Simulation summary

Crystal; Space group; System; expt.; Method; Remark; Result
cubic TmCu4Ag(311) surface; F-43m; -; -; r2SCAN; -; surface energy 1.57 J/m^2
tetragonal Cd2SbBr; I-42d; -; -; HSE06; -; calculated band gap Eg 1.20 eV
monoclinic Ba2W2N5(110) surface; C2/m; -; -; r²SCAN+rVV10; -; work function 1.45 eV
perovskite DyVO3; -; -; ordered moment 7.8 μB (single crystal, for Dy, 6 K, single-crystal neutron diffraction); r2SCAN; "4f moments left out; the magnetic order is undecided"; largest site-resolved magnetic moment 1.50 μB
rhombohedral trinickel carbide (Ni3C); R-3c; -; -; r2SCAN; -; r2SCAN electron-phonon resistivity at 300 K in the lowest-resistivity direction, including any SOC correction 21.58 μΩ-cm
Sr2ZnSi2O7; P-421m; -; -; HSE06; -; calculated band gap Eg 5.82 eV
Sc3Bi2Te; I4/mmm; (001) surface; -; r2SCAN; -; surface energy 0.49 J/m^2
rhombohedral Y2SiI2; R-3m; -; -; HSE06; -; calculated minimum direct band gap 0.92 eV